Compound	Symmetry	System	Theory	Result	measured
calcium disulfide	Cmcm, No. 63	-	DFT (r2SCAN)	density ρ 2.349 g/cm3; average nearest-neighbor distance 2.385 Å; lattice parameter along the a axis 5.242 Å; b 10.37 Å; c-axis lattice parameter 5.419 Å; average S-site bond length (first coordination sphere) 2.125 Å	-
N4S5	P2_1, No. 4	-	r²SCAN+D3(BJ)	density ρ 2.045 g/cm3; average nearest-neighbor distance 1.568 Å; lattice parameter along the a axis 5.745 Å; b 10.45 Å; c-axis lattice parameter 6.015 Å; cell angle beta (conventional cell) 103.3 degrees	-
PbSiC	Imm2, No. 44	-	DFT (r2SCAN)	density ρ 7.258 g/cm3; average nearest-neighbor distance 2.183 Å; b 3.899 Å; average Pb-site bond length (first coordination sphere) 2.319 Å	-
Ca3Sr2Rb	P4/mmm, No. 123	-	DFT-PBEsol	density ρ 2.124 g/cm3; average nearest-neighbor distance 4.014 Å; lattice parameter along the a axis 4.055 Å; c-axis lattice parameter 18.11 Å; average distance from the Rb site to its 14 nearest neighbors 4.543 Å	-
Se2PtS6	C2/m, No. 12	-	r²SCAN+D3(BJ)	density ρ 4.842 g/cm3; average nearest-neighbor distance 2.432 Å; lattice parameter along the a axis 11.77 Å; b 3.531 Å; c-axis lattice parameter 9.984 Å; cell angle beta (conventional cell) 115.7 degrees	-
SnIn2Hf	I-4m2, No. 119	-	DFT (r2SCAN)	density ρ 9.757 g/cm3; average nearest-neighbor distance 3.064 Å; lattice parameter along the a axis 4.333 Å; c-axis lattice parameter 9.551 Å; average distance from the Sn site to its 12 nearest neighbors 3.171 Å	-
Pb2STe	R-3m, No. 166	at p = 2 GPa	r²SCAN+rVV10	density ρ 8.249 g/cm3; average nearest-neighbor distance 3.019 Å; average Pb-site bond length (first coordination sphere) 3.037 Å	-
In2ZnAg3	P4/mmm, No. 123	-	DFT (r2SCAN)	density ρ 9.111 g/cm3; average nearest-neighbor distance 2.869 Å; lattice parameter along the a axis 3.172 Å; c-axis lattice parameter 11.21 Å; average Ag-site bond length (first coordination sphere) 3.009 Å	-
SrCd2P2	P-3m1	-	DFT (r2SCAN)	density ρ 5.166 g/cm3; average nearest-neighbor distance 2.741 Å; lattice parameter along the a axis 4.361 Å; c-axis lattice parameter 7.307 Å; average distance from the Sr site to its 6 nearest neighbors 3.129 Å	a = 4.338 Å (powder, Guinier X-ray diffraction)
LaKCs2F6	Fm-3m, No. 225	-	hybrid DFT (HSE06)	density ρ 3.952 g/cm3; average nearest-neighbor distance 2.568 Å; lattice parameter along the a axis 9.787 Å; average distance from the La site to its 6 nearest neighbors 2.309 Å	a = 9.65 Å (cubic elpasolite)
ZnMg3Ge2O8	R-3m, No. 166	-	DFT (r2SCAN)	density ρ 4.834 g/cm3; average nearest-neighbor distance 1.864 Å; lattice parameter along the a axis 5.865 Å; c-axis lattice parameter 14.24 Å; average distance from the Ge site to its 4 nearest neighbors 1.781 Å	-
HfPbO4	Pmmm	-	DFT (r2SCAN)	density ρ 9.415 g/cm3; average nearest-neighbor distance 2.099 Å; lattice parameter along the a axis 3.287 Å; b 6.937 Å; c-axis lattice parameter 6.956 Å; average distance from the Pb site to its 6 nearest neighbors 2.148 Å	-
CuMgSi	P4/nmm, No. 129	-	DFT-PBEsol	density ρ 4.127 g/cm3; average nearest-neighbor distance 2.508 Å; lattice parameter along the a axis 3.888 Å; c-axis lattice parameter 6.173 Å; average distance from the Cu site to its 4 nearest neighbors 2.411 Å	-
Ga2AlK3Sb3H3	Cm, No. 8	-	DFT (r2SCAN)	density ρ 3.496 g/cm3; average nearest-neighbor distance 2.173 Å; lattice parameter along the a axis 7.505 Å; b 13.00 Å; c-axis lattice parameter 6.825 Å; cell angle beta (conventional cell) 111.5 degrees	-
Zr3TaC	Pm-3m	-	DFT (r2SCAN)	density ρ 8.205 g/cm3; average nearest-neighbor distance 2.466 Å; lattice parameter along the a axis 4.554 Å; average distance from the Zr site to its 2 nearest neighbors 2.277 Å	-
Bi3In4SbS12	Pm, No. 6	-	DFT (r2SCAN)	density ρ 5.388 g/cm3; average nearest-neighbor distance 2.590 Å; lattice parameter along the a axis 9.416 Å; b 3.910 Å; c-axis lattice parameter 13.34 Å; cell angle beta (conventional cell) 90.48 degrees	-
Na2AsPS4	P1, No. 1	-	DFT (r2SCAN)	density ρ 2.485 g/cm3; average nearest-neighbor distance 2.311 Å; lattice parameter along the a axis 5.600 Å; b 5.762 Å; c-axis lattice parameter 6.829 Å; avg. distance from As to its 3 NNs 2.292 Å	-
Ga3Cu3S3Te2Se	P31m, No. 157	-	r²SCAN+D3(BJ)	density ρ 5.093 g/cm3; average nearest-neighbor distance 2.348 Å; lattice parameter along the a axis 6.327 Å; c-axis lattice parameter 7.807 Å; average distance from the Cu site to its 4 nearest neighbors 2.426 Å	-
Zn2Pd3Cd2Mg	Immm, No. 71	-	DFT (r2SCAN)	density ρ 9.078 g/cm3; average nearest-neighbor distance 2.722 Å; lattice parameter along the a axis 3.720 Å; b 4.120 Å; c-axis lattice parameter 16.69 Å; avg. distance from Mg to its 12 NNs 2.881 Å	-
MgCdHgSe3	P-4m2	-	DFT (r2SCAN)	density ρ 5.638 g/cm3; average nearest-neighbor distance 2.619 Å; lattice parameter along the a axis 4.320 Å; c-axis lattice parameter 18.12 Å; average distance from the Se site to its 4 nearest neighbors 2.636 Å	-
LiNa2PO4	I-42m, No. 121	-	DFT (r2SCAN)	density ρ 2.528 g/cm3; average nearest-neighbor distance 1.788 Å; lattice parameter along the a axis 4.462 Å; c-axis lattice parameter 9.760 Å; average distance from the Li site to its 4 nearest neighbors 2.088 Å	-
AlFe6Ge	P4/mmm, No. 123	-	DFT (r2SCAN)	density ρ 7.421 g/cm3; average nearest-neighbor distance 2.580 Å; lattice parameter along the a axis 3.649 Å; c-axis lattice parameter 7.305 Å; average distance from the Al site to its 12 nearest neighbors 2.582 Å	-
Cd3MgS3Se	Cm, No. 8	-	DFT (r2SCAN)	density ρ 4.361 g/cm3; average nearest-neighbor distance 2.519 Å; lattice parameter along the a axis 15.37 Å; b 4.173 Å; c-axis lattice parameter 7.211 Å; cell angle beta (conventional cell) 117.9 degrees	-
InGa4N5	I-4	-	DFT (r2SCAN)	density ρ 6.354 g/cm3; average nearest-neighbor distance 1.968 Å; lattice parameter along the a axis 7.256 Å; c-axis lattice parameter 4.603 Å; average distance from the N site to its 4 nearest neighbors 1.992 Å	-